Relaxed structures from a DFT study of interstitial Ti in GeSe2 (I-42d)

They can include metastable forms and reference structures, such as a clean host or a free molecule. Learned potentials proposed many of the starting structures, and made any amorphous part.

A periodic cell (Ge16Se32Ti, charge -3, atomic moments summing to 2.2 μB), relaxed in r2SCAN+rVV10 with forces of up to 0.12 eV/Å left:
49
Lattice="-11.5864 0 0 0 -11.5864 0 -5.7932 -5.7932 9.6418" pbc="T T T"
Ge -5.93 -5.671 0.152
Se -1.265 -7.212 0.829
Se -10.186 -10.147 0.956
Se -4.529 -10.014 1.134
Se -10.172 -4.319 1.241
Se -7.281 -1.431 1.19
Se -1.51 -1.453 1.261
Se -7.048 -7.173 1.608
Se -4.511 -4.465 1.717
Ge -11.514 -8.626 2.207
Ge -11.714 -2.928 2.507
Ge -5.811 -2.632 2.597
Ge -5.728 -9.102 3.123
Se -3.482 -7.205 3.079
Se -7.788 -10.475 3.278
Se -10.165 -12.993 3.534
Se -12.778 -10.128 3.513
Se -10.146 -7.27 3.582
Ti -5.695 -6.199 3.594
Se -7.443 -4.153 3.573
Se -4.357 -12.901 3.808
Se -13.136 -4.213 3.797
Ge -8.689 -8.851 4.668
Ge -14.229 -8.649 4.692
Ge -8.907 -14.396 4.976
Ge -14.482 -14.333 5.362
Se -6.939 -7.487 5.569
Se -4.736 -4.886 5.745
Se -12.737 -12.458 5.77
Se -4.242 -9.954 5.846
Se -7.391 -12.986 6.139
Se -10.18 -9.967 6.157
Se -12.984 -7.299 6.173
Se -10.332 -4.189 6.2
Ge -8.758 -5.915 7.019
Ge -14.249 -11.315 7.085
Ge -14.722 -5.973 7.104
Ge -8.771 -11.466 7.315
Se -15.721 -12.878 8.152
Se -13.257 -16.006 8.266
Se -7.438 -16.023 8.415
Se -7.165 -10.048 8.351
Se -10.278 -7.22 8.444
Se -10.146 -12.864 8.627
Se -13.093 -9.899 8.589
Se -16 -7.359 8.572
Ge -17.19 -11.498 9.43
Ge -11.674 -17.295 9.596
Ge -5.94 -5.829 9.566

A periodic cell (Ge16Se32Ti, charge -4), relaxed in r2SCAN+rVV10 with forces of up to 0.10 eV/Å left:
49
Lattice="-11.5864 0 0 0 -11.5864 0 -5.7932 -5.7932 9.6418" pbc="T T T"
Ge -5.983 -6.181 0.096
Ge -11.407 -11.495 0.272
Ti -2.334 -11.408 0.75
Se -9.801 -9.794 0.749
Se -7.038 -1.592 0.759
Se -4.394 -4.552 0.931
Se -1.268 -7.084 1.065
Se -1.832 -2.082 1.371
Se -10.125 -4.353 1.465
Se -4.441 -10.375 1.608
Se -7.417 -7.151 1.654
Ge -11.362 -8.625 2.101
Ge -5.769 -3.049 2.198
Ge -11.658 -2.951 2.859
Se -12.888 -10.226 3.056
Se -9.821 -12.576 3.29
Se -7.67 -10.691 3.344
Ge -6.074 -8.519 3.287
Se -3.992 -7.086 3.461
Se -7.385 -4.187 3.483
Se -13.339 -4.727 3.627
Se -4.534 -13.295 3.701
Se -10.178 -7.498 3.77
Ge -14.262 -8.654 4.628
Ge -8.638 -14.073 4.689
Ge -8.819 -9.236 4.791
Ge -3.076 -3.234 4.838
Se -7.118 -7.765 5.498
Se -10.17 -4.022 5.616
Se -4.171 -10.164 5.714
Se -13.117 -13.215 5.77
Se -7.277 -12.984 6.241
Se -13.024 -7.458 6.235
Se -4.385 -4.498 6.304
Se -10.221 -10.207 6.37
Ge -8.315 -5.32 6.727
Ge -14.448 -11.676 7.014
Ge -14.438 -5.926 7.565
Ge -8.768 -11.694 7.732
Se -12.594 -15.725 8.288
Se -15.973 -12.921 8.272
Se -6.983 -9.936 8.253
Se -13.024 -10.406 8.387
Se -9.539 -6.818 8.415
Se -10.582 -13.536 8.473
Se -16.256 -7.348 8.464
Se -7.267 -15.661 8.697
Ge -11.362 -17.283 9.554
Ge -17.23 -11.305 9.581

A periodic cell (Ge16Se32Ti, charge -2), relaxed in r2SCAN+rVV10 with forces of up to 0.10 eV/Å left:
49
Lattice="-11.5864 0 0 0 -11.5864 0 -5.7932 -5.7932 9.6418" pbc="T T T"
Ge -5.971 -11.573 0.013
Ge -5.899 -5.602 0.128
Se -1.235 -7.229 0.84
Se -10.187 -10.165 0.949
Se -4.583 -9.977 1.103
Se -10.116 -4.306 1.232
Se -1.506 -1.463 1.239
Se -7.369 -1.471 1.297
Se -7.255 -6.97 1.497
Se -4.541 -4.44 1.725
Ge -11.463 -8.63 2.217
Ge -11.676 -2.911 2.463
Ge -5.956 -8.876 2.711
Ge -5.873 -2.645 2.678
Se -3.422 -7.218 3.093
Se -7.672 -10.421 3.28
Se -12.78 -10.125 3.495
Se -10.134 -13.023 3.559
Se -10.103 -7.285 3.632
Ti -5.648 -6.429 3.631
Se -13.094 -4.228 3.726
Se -7.441 -4.17 3.703
Se -4.344 -12.92 3.801
Ge -8.584 -8.812 4.731
Ge -14.183 -8.678 4.731
Ge -8.967 -14.42 5.076
Ge -14.456 -14.396 5.284
Se -6.73 -7.444 5.548
Se -4.736 -4.937 5.662
Se -12.736 -12.529 5.772
Se -4.181 -9.944 5.937
Se -7.392 -12.989 6.139
Se -10.138 -9.973 6.128
Se -12.934 -7.268 6.144
Se -10.456 -4.039 6.36
Ge -8.945 -5.983 6.915
Ge -14.221 -11.37 7.098
Ge -14.711 -5.995 7.08
Ge -8.742 -11.455 7.321
Se -15.691 -12.876 8.208
Se -13.283 -16.038 8.293
Se -7.131 -10.047 8.348
Se -7.519 -16.097 8.355
Se -13.018 -9.895 8.537
Se -16.001 -7.342 8.554
Se -10.34 -7.24 8.571
Se -10.141 -12.817 8.684
Ge -17.17 -11.486 9.463
Ge -5.978 -5.811 9.521

A periodic cell (Ge16Se32Ti, charge -2), relaxed in r2SCAN+rVV10:
49
Lattice="-11.5864 0 0 0 -11.5864 0 -5.7932 -5.7932 9.6418" pbc="T T T"
Ge -5.908 -5.963 0.157
Ge -11.338 -11.392 0.33
Ti -2.329 -11.393 0.733
Se -9.785 -9.67 0.816
Se -7.092 -1.641 0.937
Se -1.296 -7.139 1.12
Se -4.38 -4.418 1.133
Se -10.168 -4.317 1.323
Se -1.818 -2.077 1.317
Se -4.497 -10.283 1.4
Se -7.3 -7.305 1.454
Ge -11.36 -8.592 2.189
Ge -5.782 -2.99 2.386
Ge -11.666 -2.965 2.78
Se -12.912 -10.221 3.127
Ge -6.023 -8.551 3.24
Se -9.903 -12.647 3.275
Se -7.667 -10.668 3.374
Se -3.943 -7.062 3.433
Se -13.325 -4.702 3.61
Se -7.393 -4.249 3.567
Se -4.493 -13.2 3.806
Se -10.17 -7.431 3.827
Ge -14.292 -8.676 4.578
Ge -8.771 -14.188 4.66
Ge -8.762 -9.152 4.769
Ge -2.985 -3.156 4.842
Se -7.057 -7.734 5.524
Se -10.309 -4.032 5.689
Se -4.154 -10.142 5.757
Se -13.042 -13.217 5.898
Se -12.933 -7.459 6.118
Se -7.299 -13.073 6.152
Se -10.254 -10.178 6.293
Se -4.361 -4.461 6.252
Ge -8.412 -5.407 6.684
Ge -14.411 -11.647 7.05
Ge -14.475 -6.015 7.271
Ge -8.784 -11.7 7.363
Se -16.029 -12.915 8.182
Se -12.9 -16.125 8.295
Se -13.033 -10.311 8.424
Se -7.341 -10.141 8.433
Se -9.54 -6.902 8.435
Se -7.209 -15.76 8.624
Se -10.171 -13.157 8.633
Se -15.987 -7.238 8.617
Ge -17.289 -11.42 9.58
Ge -11.414 -5.892 9.557

A periodic cell (Ge16Se32Ti, charge -2, atomic moments summing to 1.5 μB), relaxed in r2SCAN+rVV10 with forces of up to 0.13 eV/Å left:
49
Lattice="-11.5864 0 0 0 -11.5864 0 -5.7932 -5.7932 9.6418" pbc="T T T"
Ge -5.909 -5.686 0.12
Se -1.276 -7.218 0.841
Se -10.153 -10.127 0.987
Se -4.566 -9.964 1.143
Se -10.142 -4.32 1.227
Se -7.294 -1.452 1.217
Se -1.481 -1.441 1.27
Se -7.255 -7.059 1.486
Se -4.503 -4.471 1.643
Ge -11.52 -8.634 2.214
Ge -11.678 -2.928 2.488
Ge -5.799 -2.651 2.589
Ge -5.937 -8.869 2.812
Se -3.46 -7.177 3.105
Se -7.69 -10.446 3.331
Se -12.796 -10.143 3.502
Se -10.126 -13.029 3.561
Se -10.15 -7.28 3.593
Se -7.41 -4.172 3.569
Ti -5.693 -6.307 3.663
Se -4.331 -12.921 3.775
Se -13.102 -4.222 3.765
Ge -8.709 -8.847 4.699
Ge -14.214 -8.663 4.705
Ge -8.871 -14.431 4.997
Ge -14.472 -14.372 5.32
Se -6.993 -7.453 5.607
Se -4.765 -4.913 5.706
Se -12.746 -12.505 5.774
Se -4.2 -9.937 5.935
Se -10.204 -10.014 6.132
Se -7.374 -13.001 6.156
Se -12.968 -7.269 6.155
Se -10.311 -4.228 6.2
Ge -14.239 -11.359 7.101
Ge -14.723 -5.976 7.092
Ge -8.74 -5.887 7.11
Ge -8.77 -11.478 7.31
Se -15.726 -12.874 8.183
Se -13.269 -15.999 8.264
Se -7.185 -10.059 8.365
Se -7.397 -15.99 8.469
Se -10.266 -7.193 8.516
Se -10.166 -12.89 8.622
Se -13.036 -9.927 8.587
Se -16.006 -7.359 8.552
Ge -17.203 -11.496 9.453
Ge -11.722 -17.294 9.612
Ge -5.895 -5.819 9.593

A periodic cell (Ge16Se32Ti, charge -3, atomic moments summing to 0.7 μB), relaxed in r2SCAN+rVV10:
49
Lattice="-11.5864 0 0 0 -11.5864 0 -5.7932 -5.7932 9.6418" pbc="T T T"
Ge -5.893 -5.986 0.153
Ge -11.333 -11.41 0.252
Ti -2.281 -11.402 0.683
Se -9.779 -9.708 0.803
Se -7.084 -1.611 0.893
Se -4.371 -4.405 1.087
Se -1.745 -2.137 1.135
Se -1.32 -7.173 1.202
Se -10.185 -4.35 1.315
Se -4.443 -10.31 1.451
Se -7.254 -7.319 1.494
Ge -11.415 -8.738 2.183
Ge -5.779 -2.975 2.332
Ge -11.689 -2.961 2.73
Se -12.904 -10.448 2.937
Se -9.887 -12.656 3.223
Ge -5.971 -8.538 3.318
Se -7.623 -10.666 3.352
Se -7.37 -4.261 3.514
Se -3.97 -7.024 3.586
Se -13.365 -4.688 3.605
Se -4.472 -13.175 3.734
Se -10.26 -7.56 3.849
Ge -8.772 -14.206 4.596
Ge -14.171 -8.642 4.701
Ge -8.769 -9.21 4.765
Ge -2.994 -3.116 4.829
Se -7.101 -7.772 5.55
Se -10.311 -4.014 5.674
Se -13.088 -13.136 5.869
Se -4.202 -10.015 5.924
Se -7.295 -13.109 6.098
Se -10.254 -10.269 6.275
Se -12.881 -7.256 6.296
Se -4.352 -4.367 6.291
Ge -8.409 -5.354 6.678
Ge -14.49 -11.614 7.067
Ge -8.788 -11.789 7.352
Ge -14.421 -5.866 7.35
Se -16.033 -12.959 8.224
Se -13.033 -10.341 8.431
Se -7.366 -10.228 8.438
Se -9.594 -6.852 8.371
Se -12.914 -15.939 8.451
Se -15.985 -7.207 8.515
Se -7.251 -15.685 8.606
Se -10.173 -13.228 8.65
Ge -17.316 -11.49 9.616
Ge -11.413 -5.81 9.564

A periodic cell (Ge16Se32Ti, charge -3, atomic moments summing to 0.8 μB), relaxed in r2SCAN+rVV10 with forces of up to 0.12 eV/Å left:
49
Lattice="-11.5864 0 0 0 -11.5864 0 -5.7932 -5.7932 9.6418" pbc="T T T"
Ge -5.777 -5.654 0.035
Ge -11.438 -0.121 0.007
Ge -11.466 -5.641 0.695
Se -4.476 -10.087 0.945
Se -9.814 -3.796 0.909
Se -7.412 -1.449 0.92
Se -1.66 -7.873 1.24
Se -7.228 -7.133 1.195
Se -4.431 -4.148 1.323
Se -1.262 -1.53 1.343
Se -10.223 -10.312 1.443
Ge -5.876 -8.739 2.306
Ge -6.005 -2.669 2.407
Ge -11.198 -2.839 2.502
Ge -11.934 -9.264 2.804
Ti -12.125 -6.668 3.089
Se -9.759 -6.874 3.325
Se -13.642 -10.791 3.553
Se -7.313 -10.116 3.562
Se -7.367 -4.218 3.613
Se -4.993 -12.676 3.737
Se -4.445 -7.449 3.655
Se -10.07 -12.886 3.92
Se -12.379 -4.366 3.878
Ge -3.038 -2.636 4.223
Ge -8.701 -8.54 4.749
Ge -3.081 -9.065 4.771
Ge -8.571 -14.349 5.021
Se -13.039 -7.374 5.554
Se -4.384 -4.34 5.56
Se -13.367 -13.196 6.148
Se -9.984 -10.091 6.078
Se -7.142 -7.256 6.053
Se -7.133 -12.991 6.333
Se -4.488 -10.148 6.332
Se -9.951 -4.214 6.287
Ge -14.55 -5.691 6.791
Ge -8.57 -5.855 7.276
Ge -14.617 -11.71 7.418
Ge -8.591 -11.496 7.458
Se -13.042 -15.956 8.084
Se -15.782 -7.187 8.177
Se -13.044 -10.137 8.361
Se -10.15 -7.252 8.378
Se -7.139 -16.06 8.524
Se -10.2 -12.928 8.48
Se -7.248 -10.171 8.836
Se -16.025 -12.924 8.851
Ge -11.709 -5.796 9.45

A periodic cell (Ge16Se32Ti, atomic moments summing to 1.6 μB), relaxed in r2SCAN+rVV10 with forces of up to 0.12 eV/Å left:
49
Lattice="-11.5864 0 0 0 -11.5864 0 -5.7932 -5.7932 9.6418" pbc="T T T"
Ge -5.963 -11.393 0.113
Ge -11.366 -5.758 0.075
Se -4.213 -4.417 0.927
Se -7.25 -1.526 1.094
Se -1.544 -1.524 1.061
Se -10.185 -10.177 1.159
Se -1.355 -7.194 1.167
Se -4.459 -10.121 1.401
Se -7.288 -7.127 1.464
Se -10.003 -4.391 1.467
Ge -5.703 -2.939 2.243
Ge -11.528 -8.655 2.409
Ge -11.601 -2.924 2.38
Ge -5.886 -8.651 2.595
Se -10.206 -12.965 3.539
Se -4.373 -13.044 3.5
Se -13.113 -4.336 3.539
Se -7.184 -4.278 3.525
Se -12.961 -10.09 3.595
Se -10.084 -7.272 3.716
Se -4.373 -7.229 3.734
Se -7.263 -10.158 3.812
Ge -8.601 -14.31 4.712
Ge -14.43 -8.682 4.818
Ge -2.965 -2.898 4.756
Ge -8.793 -8.786 5.015
Se -4.236 -10.287 5.836
Se -10.07 -4.264 5.779
Se -13.034 -13.113 5.92
Se -4.365 -4.344 6.006
Se -7.315 -12.952 6.076
Se -13.053 -7.244 6.094
Se -7.403 -7.398 6.445
Se -9.99 -10.061 6.615
Ge -14.437 -11.669 7.18
Ge -8.719 -5.536 7.2
Ge -14.506 -5.743 7.262
Ge -8.63 -11.939 7.919
Se -6.46 -9.993 8.227
Se -10.644 -13.42 8.278
Se -10.359 -6.895 8.296
Se -13.094 -15.777 8.412
Se -15.973 -7.226 8.4
Se -7.252 -15.77 8.455
Se -15.81 -13.082 8.495
Se -13.075 -10.242 8.463
Ti -8.646 -8.846 8.598
Ge -11.646 -11.798 9.582
Ge -5.861 -5.772 9.561

A periodic cell (Ge16Se32Ti, charge -3, atomic moments summing to 0.8 μB), relaxed in r2SCAN+rVV10 with forces of up to 0.14 eV/Å left:
49
Lattice="-11.5864 0 0 0 -11.5864 0 -5.7932 -5.7932 9.6418" pbc="T T T"
Ge -11.363 -5.814 0.046
Ge -6.074 -11.423 0.187
Ge -11.594 -11.403 0.479
Se -3.766 -4.815 0.619
Se -9.81 -9.653 1.036
Se -1.856 -1.921 0.997
Se -4.466 -10.081 1.321
Se -7.156 -7.09 1.339
Se -1.267 -7.131 1.347
Se -10.094 -4.391 1.422
Se -7.521 -1.087 1.46
Ge -5.921 -3.015 1.964
Ge -11.827 -3.059 2.34
Ge -11.283 -8.564 2.432
Ge -5.812 -8.587 2.553
Se -10.378 -13.107 3.48
Se -4.599 -13.116 3.513
Se -12.802 -10.071 3.499
Se -7.38 -4.392 3.499
Se -4.229 -7.19 3.636
Se -13.18 -4.426 3.738
Se -7.168 -10.033 3.888
Se -10.062 -7.186 3.945
Ge -8.748 -2.917 4.642
Ge -14.271 -8.639 4.745
Ge -3.141 -2.868 4.701
Ge -8.693 -8.708 5.12
Se -7.397 -12.97 5.695
Se -13.18 -13.023 5.808
Se -4.186 -10.024 5.896
Se -10.196 -4.364 5.931
Se -13.03 -7.165 6.09
Se -4.437 -4.342 6.056
Se -9.859 -10.122 6.613
Se -7.364 -7.321 6.585
Ge -14.425 -11.529 7.16
Ge -14.611 -5.777 7.32
Ge -8.754 -5.491 7.396
Ge -8.533 -12.236 7.784
Se -10.719 -13.498 7.987
Se -6.486 -10.201 8.064
Se -13.069 -15.823 8.321
Se -15.735 -13.042 8.43
Se -10.359 -7.001 8.435
Se -12.978 -10.228 8.521
Se -7.293 -15.738 8.588
Ti -8.517 -8.914 8.608
Se -16.048 -7.082 8.595
Ge -11.426 -11.846 9.438

A periodic cell (Ge16Se32Ti, charge -1, atomic moments summing to 0.9 μB), relaxed in r2SCAN+rVV10 with forces of up to 0.13 eV/Å left:
49
Lattice="-11.5864 0 0 0 -11.5864 0 -5.7932 -5.7932 9.6418" pbc="T T T"
Ge -5.919 -5.72 0.143
Se -1.303 -7.296 0.842
Se -10.131 -10.148 1.014
Se -7.185 -1.409 1.103
Se -4.549 -9.897 1.232
Se -10.172 -4.353 1.196
Se -1.487 -1.434 1.257
Se -7.318 -7.045 1.513
Se -4.476 -4.494 1.631
Ge -11.528 -8.674 2.228
Ge -11.683 -2.946 2.453
Ge -5.723 -2.609 2.521
Ge -6 -8.795 2.849
Se -3.514 -7.171 3.159
Se -10.138 -13.034 3.521
Se -7.672 -10.425 3.457
Se -12.846 -10.15 3.505
Se -7.387 -4.088 3.473
Se -10.191 -7.29 3.599
Se -4.287 -12.887 3.739
Ti -5.746 -6.253 3.745
Se -13.084 -4.222 3.774
Ge -14.222 -8.654 4.734
Ge -8.822 -8.864 4.769
Ge -8.832 -14.412 4.913
Ge -14.47 -14.363 5.293
Se -7.148 -7.332 5.741
Se -4.779 -4.88 5.745
Se -12.746 -12.547 5.832
Se -4.2 -9.957 5.935
Se -10.192 -4.438 5.97
Se -7.391 -13.042 6.177
Se -10.303 -10.092 6.15
Se -12.962 -7.251 6.165
Ge -14.256 -11.379 7.126
Ge -14.699 -5.943 7.109
Ge -8.631 -5.825 7.105
Ge -8.827 -11.527 7.319
Se -13.218 -15.946 8.241
Se -15.768 -12.893 8.174
Se -7.314 -15.982 8.423
Se -7.244 -10.103 8.366
Se -10.129 -7.127 8.413
Se -15.971 -7.362 8.548
Se -10.189 -12.946 8.647
Se -13.053 -9.96 8.622
Ge -17.256 -11.538 9.451
Ge -11.636 -17.197 9.574
Ge -5.846 -5.852 9.617

A periodic cell (Ge16Se32Ti, charge -1, atomic moments summing to 0.8 μB), relaxed in r2SCAN+rVV10 with forces of up to 0.15 eV/Å left:
49
Lattice="-11.5864 0 0 0 -11.5864 0 -5.7932 -5.7932 9.6418" pbc="T T T"
Ge -11.351 -5.798 0.032
Ge -5.984 -11.451 0.059
Ge -11.578 -11.415 0.476
Se -4.212 -4.445 0.877
Se -1.854 -1.889 1.032
Se -9.83 -9.684 1.114
Se -7.276 -1.573 1.053
Se -1.278 -7.139 1.262
Se -4.522 -10.159 1.373
Se -7.367 -7.196 1.363
Se -10.054 -4.401 1.431
Ge -5.719 -2.971 2.197
Ge -11.769 -3.043 2.335
Ge -5.919 -8.636 2.548
Ge -11.327 -8.542 2.454
Se -10.301 -13.043 3.431
Se -7.213 -4.327 3.444
Se -4.45 -13.108 3.536
Se -12.842 -10.072 3.476
Se -4.321 -7.224 3.59
Se -13.11 -4.459 3.708
Se -7.247 -10.083 3.89
Se -10.106 -7.145 3.964
Ge -8.642 -14.339 4.629
Ge -14.376 -8.695 4.688
Ge -3.015 -2.965 4.772
Ge -8.739 -8.693 5.105
Se -4.242 -10.212 5.737
Se -13.097 -13.081 5.841
Se -7.346 -12.907 5.921
Se -10.001 -4.279 5.86
Se -13.114 -7.258 6.054
Se -4.418 -4.359 6.065
Se -9.964 -10.051 6.623
Se -7.311 -7.381 6.555
Ge -14.469 -11.61 7.097
Ge -14.607 -5.829 7.307
Ge -8.581 -5.448 7.336
Ge -8.64 -12.018 7.846
Se -6.451 -10.067 8.149
Se -10.689 -13.432 8.209
Se -13.088 -15.852 8.322
Se -10.278 -6.895 8.287
Se -15.806 -13.072 8.382
Se -13.103 -10.233 8.433
Se -7.191 -15.71 8.595
Ti -8.57 -8.89 8.628
Se -16.005 -7.108 8.643
Ge -11.687 -11.819 9.542

A periodic cell (Ge32Se64Ti, charge +2, atomic moments summing to 1.6 μB), relaxed in r2SCAN+rVV10:
97
Lattice="0 -11.5864 -9.6418 -11.5864 0 -9.6418 11.5864 0 -9.6418" pbc="T T T"
Se -1.466 -10.217 -25.396
Ge -2.917 -8.83 -24.146
Se 1.404 -10.113 -22.967
Se -1.415 -7.387 -23.003
Se -4.343 -10.211 -22.875
Ge 2.8 -11.555 -21.71
Ge -2.822 -6.033 -21.718
Se -1.09 -4.675 -20.731
Se -7.246 -10.202 -20.454
Se -1.455 -10.214 -20.466
Se 4.176 -10.035 -20.487
Se 1.613 -7.357 -20.496
Se -4.295 -7.333 -20.432
Ge 5.583 -11.388 -19.175
Ge 0.21 -6.001 -19.183
Ge 5.811 -5.778 -19.229
Se -4.267 -4.232 -18.278
Se -1.543 -1.575 -18.271
Se -10.206 -10.218 -18.106
Se -4.34 -10.174 -18.08
Se -7.186 -7.181 -18.105
Se 1.491 -4.352 -18.082
Se 1.444 -10.207 -18.038
Se 7.161 -10.087 -18.026
Se -1.374 -7.309 -18.049
Se 4.346 -7.194 -18.015
Ge -5.776 -8.691 -16.921
Ge 11.561 -8.722 -16.903
Ge -0.072 -3.009 -16.926
Ge 0.027 -8.782 -16.808
Ge 5.76 -8.618 -16.781
Ge 5.798 -2.913 -16.804
Se -4.342 -7.188 -15.774
Se -7.139 -4.313 -15.775
Se 1.335 -1.501 -15.758
Se -7.248 -10.125 -15.743
Se -10.142 -7.281 -15.734
Se -1.525 -4.411 -15.711
Se -4.275 -1.409 -15.697
Se -1.515 -10.143 -15.628
Se 4.348 -10.107 -15.612
Se 1.42 -7.288 -15.618
Se 7.289 -7.252 -15.603
Se 4.356 -4.334 -15.577
Ge -8.689 -8.7 -14.51
Ge -2.892 -8.574 -14.518
Ge -8.61 -2.922 -14.505
Ge -2.898 -2.913 -14.47
Ge 2.805 -2.898 -14.493
Ge 2.879 -8.701 -14.403
Ge 8.681 -2.903 -14.383
Se -4.389 -10.014 -13.368
Se -7.194 -7.28 -13.338
Se -10.012 -4.42 -13.321
Se -4.352 -4.341 -13.27
Se 1.395 -4.347 -13.26
Se -7.21 -1.467 -13.27
Se -1.451 -1.484 -13.26
Se 4.219 -1.396 -13.326
Se 1.451 -10.176 -13.226
Se -1.459 -7.201 -13.245
Se 4.308 -7.229 -13.222
Se 7.376 -4.225 -12.831
Ge -2.983 -11.359 -12.074
Ge -8.585 -5.845 -12.069
Ge 2.845 -5.783 -12.055
Ge -8.667 -0.036 -12.065
Ge -2.914 -5.766 -12.037
Ge -2.901 -0.071 -12.024
Se 6.874 -1.131 -11.084
Se 4.331 -4.341 -10.88
Se -10.149 -1.471 -10.88
Se -1.516 -10.057 -10.781
Se -4.353 -7.207 -10.829
Se 1.418 -7.212 -10.817
Se -7.216 -4.365 -10.831
Se -1.481 -4.336 -10.811
Se -4.343 -1.501 -10.806
Se 1.424 -1.453 -10.844
Ti 8.688 -2.901 -10.613
Ge 5.814 -5.792 -9.739
Ge -0.036 -5.777 -9.616
Ge -5.786 -0.05 -9.616
Ge -0.021 -0.052 -9.592
Se -1.465 -7.237 -8.413
Se 1.406 -4.352 -8.383
Se -4.338 -4.349 -8.358
Se -7.223 -1.477 -8.377
Se -1.472 -1.472 -8.361
Se 4.296 -1.449 -8.436
Ge 5.859 -2.798 -7.285
Ge -0.021 -2.912 -7.166
Se -1.456 -4.356 -5.899
Se -4.356 -1.457 -5.908
Se 1.421 -1.488 -5.943
Se -1.597 -1.578 -3.193
Ge -0.038 -0.017 -0.094

A periodic cell (Ge32Se64Ti, atomic moments summing to 1.6 μB), relaxed in r2SCAN+rVV10:
97
Lattice="0 -11.5864 -9.6418 -11.5864 0 -9.6418 11.5864 0 -9.6418" pbc="T T T"
Ge 0.098 -11.534 -28.556
Se -1.292 -10.225 -25.589
Ge -2.781 -8.911 -24.288
Se -1.384 -7.444 -23.073
Se -4.258 -10.251 -23.009
Se 1.426 -10.099 -22.95
Ge -2.854 -6.134 -21.778
Ge 2.803 -11.558 -21.706
Se -1.146 -4.747 -20.796
Se -7.147 -10.182 -20.577
Se -1.445 -10.207 -20.482
Se 4.185 -10.076 -20.454
Se -4.384 -7.404 -20.522
Se 1.622 -7.367 -20.473
Ge 5.63 -11.47 -19.212
Ge 0.149 -6.024 -19.221
Ge 5.842 -5.746 -19.191
Se -9.853 -9.723 -18.291
Se -4.209 -4.297 -18.332
Se -1.899 -1.809 -18.313
Se -7.289 -7.313 -18.175
Se 7.191 -10.132 -18.065
Se -1.423 -7.351 -18.081
Se 1.372 -4.37 -18.094
Se -4.341 -10.166 -18.031
Se 1.422 -10.214 -18.034
Se 4.376 -7.191 -18.011
Ge -0.273 -3.028 -17.011
Ge -5.812 -8.681 -16.903
Ge -11.382 -8.612 -16.936
Ge -0.009 -8.785 -16.817
Ge 5.789 -8.664 -16.83
Ge 5.835 -2.855 -16.795
Se 1.235 -1.469 -15.941
Se -4.352 -7.159 -15.802
Se -7.156 -4.362 -15.773
Se 1.419 -7.298 -15.664
Se 7.353 -7.329 -15.663
Se -7.191 -10.1 -15.614
Se -1.522 -10.123 -15.593
Se 4.359 -10.122 -15.639
Se -1.512 -4.474 -15.594
Se 4.318 -4.253 -15.643
Se -4.341 -1.483 -15.63
Se -10.11 -7.173 -15.535
Ge 2.723 -2.809 -14.619
Ge -2.925 -8.547 -14.503
Ge -8.557 -2.919 -14.476
Ge -8.643 -8.651 -14.431
Ge 2.881 -8.708 -14.436
Ge -2.916 -2.964 -14.443
Ge 8.714 -2.877 -14.304
Se 1.373 -4.301 -13.371
Se 4.178 -1.406 -13.36
Se -4.337 -10.017 -13.326
Se 4.31 -7.191 -13.31
Se -1.438 -1.516 -13.285
Se -7.176 -1.408 -13.311
Se 1.471 -10.133 -13.196
Se -7.148 -7.259 -13.219
Se -1.463 -7.187 -13.243
Se -9.98 -4.358 -13.238
Se -4.37 -4.341 -13.178
Se 7.358 -4.28 -12.877
Ge 2.86 -5.703 -12.157
Ge -2.859 -0.077 -12.064
Ge -2.865 -11.276 -11.954
Ge -8.58 -5.822 -12.004
Ge -2.888 -5.758 -11.994
Ge -8.68 -0.057 -12.034
Se 6.925 -1.137 -11.15
Se 1.442 -7.13 -10.917
Se 4.35 -4.352 -10.901
Se 1.418 -1.466 -10.852
Se -7.223 -4.338 -10.753
Se -1.451 -4.29 -10.816
Se -4.307 -1.474 -10.814
Se -1.357 -10.045 -10.721
Se -4.294 -7.194 -10.737
Se -10.086 -1.381 -10.745
Ti 8.663 -2.962 -10.608
Ge 5.777 -5.858 -9.715
Ge 0.024 -5.719 -9.633
Ge -0.025 -0.06 -9.602
Ge -5.757 -0.006 -9.643
Se 1.452 -4.284 -8.394
Se 4.332 -1.493 -8.434
Se -7.185 -1.425 -8.385
Se -1.348 -7.129 -8.336
Se -4.296 -4.32 -8.32
Se -1.456 -1.467 -8.337
Ge 5.886 -2.888 -7.312
Ge 0 -2.903 -7.133
Se -1.451 -4.331 -5.874
Se 1.445 -1.497 -5.906
Se -4.33 -1.433 -5.847
Se -1.559 -1.598 -3.099
